* ZnCo (Pmmn, #59): SCAN+rVV10 (remark: doubtful: it relaxed to a cell whose proportions differ from the given one's by over 8%) net magnetization 0.7 μB/atom
* Fe2InSi (P4/mmm): LDA (VWN) net magnetization 0.3 μB/atom
* CoNiCu6 (P4/mmm): PBEsol+SOC net magnetization 0.2 μB/atom
* ordered MnGa₀.₅Al₀.₅ (P4/mmm, #123): DFT (PBEsol) net magnetization 0.9 μB/atom
* TiCo8 (I4/mmm), -2.4% uniaxial strain along [001]: DFT (PBEsol) net magnetization 1.1 μB/atom
* UAsTe (P4/nmm, #129): DFT (r2SCAN) net magnetization 0.9 μB/atom; vs measured: UAsTe (I4/mmm): saturation moment per atom = 0.43 μB (magnetization)
* Ni₂FeMg₅O₈ (P4/mmm, #123): OFR2 (remark: not the ground state) net magnetization 0.5 μB/atom
* Cu₂MgF₆ (P3̄1m, #162): vdW-DF-cx net magnetization 0.2 μB/atom
* MnZrMg₂N₄ (P2/m, #10), at the lattice parameters of Mg₂ZrTiN₄: DFT (PBEsol) net magnetization 0.4 μB/atom
* FeTlAg₂S₄ (I4̄, #82): DFT (r2SCAN) net magnetization 0.6 μB/atom
* ZrHfCrC (P-6m2), on the lattice of ZrWCrC: MS0 net magnetization 0.2 μB/atom
* Cr₂AsTe₆ (P3̄1m, #162): r2SCAN+rVV10 net magnetization 0.5 μB/atom
* Co₂MgGe (P4/mmm, #123): mBEEF net magnetization 0.1 μB/atom
* TiMo₃Te₈ (C2/m, #12), at the lattice parameters of Zr₃TiTe₈: r2SCAN+rVV10 net magnetization 0.2 μB/atom
* TlMoF₆ (R3̄, #148): DFT (PBEsol) net magnetization 0.1 μB/atom
* LiNi₅P (P4/mmm, #123): hybrid DFT (HSE06) (remark: doubtful: the cells may be in different spin or electronic states, so their differences needn't come from the stated change) net magnetization 0.2 μB/atom
* MnRuBr6 (C2/m): rev-vdW-DF2 net magnetization 0.7 μB/atom
* VAu₃NaTe₄ (P4̄3m, #215): DFT-LDA net magnetization 0.1 μB/atom
* Ni₄PtCoMn₄ (P4/m, #83), under biaxial strain of +3% in the (001) plane: DFT (r2SCAN) (remark: not the ground state) net magnetization 2.0 μB/atom
* LiZrCoSi (F-43m), on the lattice of LiZrIrSi: r2SCAN-L net magnetization 0.0 μB/atom
* NbCr₃Ag₂S₈ (R3̄m, #166), uud state: DFT-LDA net magnetization 0.2 μB/atom
* GaPt₂Fe (P4/mmm, #123): DFT-LDA net magnetization 0.8 μB/atom
* MnNaAs (P4/nmm, #129): HSE06+D3(BJ) (remark: not the ground state) net magnetization 1.4 μB/atom
* Co4PtNi (P-6m2): vdW-DF net magnetization 1.3 μB/atom